Calculated properties

formula & space group & case & lab value & theory & remark & result \\
\hline
monoclinic Li$_{3}$V$_{3}$NbO$_{8}$ & C2/m & biaxial ε$_{∥}$ = -1.5%, (001) plane & - & DFT-PBEsol & - & cell volume per atom 9 A^3/atom \\
stannite Cu2MnSnSe4 & I-42m & - & - & DFT-PBEsol & - & mean density of states in a window of roughly ±0.2 eV centred on E$_{F}$ 0.178 states/eV per atom; spin polarisation of the electronic states near the Fermi level 8.95 %; largest on-site spin moment 4.684 μB \\
HfTe2 & P-3m1 & - & - & DFT (LDA) & - & formation energy per atom -0.8 eV per atom \\
tetragonal SiO$_{2}$ & I4/mcm & - & SiO2 (amorphous): electron mass = 0.5 m_e (film, tunnelling effective mass, thermally grown thin oxide, Fowler-Nordheim tunnelling) & rev-vdW-DF2 & - & CBM effective mass 0.46 m_0 \\
tetragonal BaPbSn$_{2}$O$_{6}$ & P4/mmm & at the lattice parameters of BaPbTi$_{2}$O$_{6}$ & - & DFT-r2SCAN & - & average nearest-neighbour interatomic distance 2.150 angstrom; average nearest-neighbor distance at the 6-coordinate Sn site 1.993 angstrom \\
trigonal AuCoSn$_{2}$ & P3m1 & - & - & PET-OMat-S (machine-learned potential) & - & formation energy per atom -0.1 eV per atom \\
tetragonal Ba$_{2}$ZrSnO$_{6}$ & P4/mmm & - & - & DFT-r2SCAN & doubtful & directionally averaged hole effective mass (harmonic mean) 1.415 m_0 \\
tetragonal ordered Sr$_{0.5}$Ca$_{0.5}$PbS$_{3}$ & I$\bar{4}$2m & - & - & DFT (LDA) & doubtful & mean density of states in a window of roughly ±0.2 eV centred on E$_{F}$ 0.074 states/eV per atom \\
tetragonal Ag$_{2}$PbTiO$_{4}$ & I$\bar{4}$m2 & - & - & DFT-r2SCAN & doubtful: it includes the strain energy of another functional's geometry & formation energy per atom -1.4 eV per atom \\
monoclinic LaAu$_{3}$SiAl & P2/m & uniaxially strained by -4.5% along [100], zero transverse strain & - & PET-MAD-S 1.6 (machine-learned potential) & - & E$_{strain}$ 21.14 meV per atom; axial stress under uniaxial loading (tensile positive) -8.253 GPa \\
Ag2CuSn & P21/m & +2.4% biaxial strain in the (001) plane & - & DFT-PBE & doubtful: the k-mesh, or the interpolation on it, may be too coarse & mean density of states in a window of roughly ±0.2 eV centred on E$_{F}$ 0.273 states/eV per atom \\
tetragonal ordered Cu$_{2}$Sb$_{0.5}$As$_{0.5}$ & P4mm & biaxial ε$_{∥}$ = +0.75%, (001) plane & - & PET-MAD-S 1.6 (machine-learned potential) & - & E$_{strain}$ 0.740 meV per atom; average in-plane stress (σ$_{xx}$ + σ$_{yy}$)/2 (tensile > 0) 0.986 GPa \\
orthorhombic ordered Zr$_{0.5}$Ti$_{0.5}$Si & Pmn2$_{1}$ & biaxial ε$_{∥}$ = -1%, (001) plane & - & DFT-PBE & - & mean density of states in a window of roughly ±0.2 eV centred on E$_{F}$ 0.302 states/eV per atom; E$_{strain}$ 3.399 meV per atom; average in-plane stress (σ$_{xx}$ + σ$_{yy}$)/2 (tensile > 0) -3.217 GPa \\
orthorhombic MgAl$_{2}$O$_{4}$ & Pnma & - & - & DFT-PBE & - & calculated electronic band gap 4.7 eV \\
trigonal ordered ZnSe$_{0.5}$Te$_{0.5}$ & P3m1 & - & ZnSe0.5Te0.5 (alloy, F-43m): band gap = 2.3 eV & PBEsol0 & - & calculated direct band gap 1.596 eV \\
AlIn & P-6m2 & - & - & PET-MAD-S 1.6 (machine-learned potential) & - & lowest Γ-point phonon frequency excluding acoustic modes (imaginary reported as negative) 58.93 cm^-1 \\
D022 NbAl3 & I4/mmm & at 1.5 GPa & - & DFT-r2SCAN & - & mean density of states in a window of roughly ±0.2 eV centred on E$_{F}$ 0.113 states/eV per atom \\
trigonal HfW$_{2}$CN$_{2}$ & P$\bar{3}$m1 & - & - & MACE-MPA-0 (machine-learned potential) & - & formation energy per atom -0.6 eV per atom \\
tetragonal NiCu$_{2}$Zn & P4/mmm & under an applied pressure of 6 GPa & - & DFT-PBE & - & mean density of states in a window of roughly ±0.2 eV centred on E$_{F}$ 0.270 states/eV per atom; mean Fermi velocity ⟨v$_{F}$⟩ 6.486 10⁵ m/s \\
orthorhombic AuAg$_{2}$Ga$_{2}$ & Aea2 & - & - & DFT-PBE & doubtful: it includes the strain energy of another functional's geometry & formation energy per atom 0.0 eV per atom \\
MnFeNi2 & Pmmm & - & - & MEAM (force field) & not the ground state; without LO-TO splitting & ω$_{max}$(Γ) 270 cm^-1 \\
1T-SnSe2 & P-3m1 & - & band gap = 1.0 eV (1T layered hexagonal (trigonal), optical absorption) & PBE+D3(BJ) & - & calculated electronic band gap 0.3 eV \\
tetragonal ordered Hf$_{0.5}$Zr$_{0.5}$B & P4/mmm & - & - & LDA (VWN) & - & mean density of states in a window of roughly ±0.2 eV centred on E$_{F}$ 0.577 states/eV per atom; mean Fermi velocity ⟨v$_{F}$⟩ 6.385 10⁵ m/s \\
trigonal KAgBr$_{2}$ & P$\bar{3}$m1 & under an applied pressure of 2 GPa & - & PBE0 & - & calculated electronic band gap 3.8 eV \\